Computed values

γ-CuI in F$\bar{4}$3m / BEEF-vdW (remark: without LO-TO splitting) / maximum zone-center phonon frequency (no LO-TO splitting): 107 cm^-1; vs measured: highest zone-centre phonon 126 cm⁻¹ (300 K, inelastic neutron scattering)
NaCl-type LiH / BLYP (remark: without LO-TO splitting) / maximum zone-center phonon frequency (no LO-TO splitting): 510 cm^-1; vs measured: highest zone-centre phonon 592 cm⁻¹ (zone-centre TO phonon)
rock-salt SrO in Fm-3m / vdW-DF-cx (remark: without LO-TO splitting) / maximum zone-center phonon frequency (no LO-TO splitting): 213 cm^-1; vs measured: highest zone-centre phonon 227 cm⁻¹ (infrared dielectric response)
CsCl-type TlBr in Pm-3m / revTPSS (remark: without LO-TO splitting) / maximum zone-center phonon frequency (no LO-TO splitting): 45 cm^-1; vs measured: zone-centre TO phonon 43 cm⁻¹ (infrared reflectivity oscillator fit)
wurtzite CdS in P63mc / BLYP (remark: without LO-TO splitting) / maximum zone-center phonon frequency (no LO-TO splitting): 266 cm^-1; vs measured: CdS (F-43m): highest zone-centre phonon 246 cm⁻¹ (film, 4.1 nm, 100 K, in situ resonant Raman)
zinc-blende AlAs in F-43m / B3LYP (remark: without LO-TO splitting) / maximum zone-center phonon frequency (no LO-TO splitting): 351 cm^-1; vs measured: highest zone-centre phonon 363 cm⁻¹ (zinc blende, Raman)
KI in Fm$\bar{3}$m / PET-OMAD, harmonic, on a structure that the potential relaxed and DFT didn't (remark: without LO-TO splitting) / maximum zone-center phonon frequency (no LO-TO splitting): 93 cm^-1; vs measured: KI (Fm-3m): highest zone-centre phonon 101 cm⁻¹ (film, far-infrared transmission)
galena (PbS) in Fm-3m / HSE06+D3 (remark: without LO-TO splitting) / maximum zone-center phonon frequency (no LO-TO splitting): 78 cm^-1; vs measured: highest zone-centre phonon 65.04 cm⁻¹ (300 K, zone-centre TO phonon)
VYO$_{4}$ in I4$_{1}$/amd / PBE0 (remark: without LO-TO splitting) / maximum zone-center phonon frequency (no LO-TO splitting): 940 cm^-1; vs measured: highest zone-centre phonon 892 cm⁻¹ (Raman scattering)
ZnCo2O4 in Fd-3m / r2SCAN+U, harmonic (remark: without LO-TO splitting) / maximum zone-center phonon frequency (no LO-TO splitting): 730 cm^-1; vs measured: ZnCo2O4 (spinel, Fd-3m): highest zone-centre phonon 686.31 cm⁻¹ (A1g, highest Raman mode, cation-disordered electrodeposited film, Raman spectroscopy)
ZrRb$_{2}$F$_{6}$ in P$\bar{3}$m1 / rVV10 (remark: without LO-TO splitting) / maximum zone-center phonon frequency (no LO-TO splitting): 557 cm^-1
cubic double perovskite WMgBa$_{2}$O$_{6}$ / vdW-DF3-opt2 (remark: without LO-TO splitting) / maximum zone-center phonon frequency (no LO-TO splitting): 798 cm^-1; vs measured: highest zone-centre phonon 817 cm⁻¹ (ordered perovskite, nu1 mode of WO6 octahedron, Raman)
B1 NaBr / vdW-DF3-opt2 (remark: without LO-TO splitting) / maximum zone-center phonon frequency (no LO-TO splitting): 143 cm^-1; vs measured: NaBr (Fm-3m): highest zone-centre phonon 135 cm⁻¹ (film, far-infrared transmission)
TiN / rev-vdW-DF2 (remark: without LO-TO splitting) / maximum zone-center phonon frequency (no LO-TO splitting): 526 cm^-1
skutterudite CoSb$_{3}$ / vdW-DF3-opt2 (remark: without LO-TO splitting) / maximum zone-center phonon frequency (no LO-TO splitting): 263 cm^-1; vs measured: highest zone-centre phonon 275 cm⁻¹ (infrared reflectivity)
wurtzite CdSe / hybrid DFT (HSE06) (remark: without LO-TO splitting) / maximum zone-center phonon frequency (no LO-TO splitting): 183 cm^-1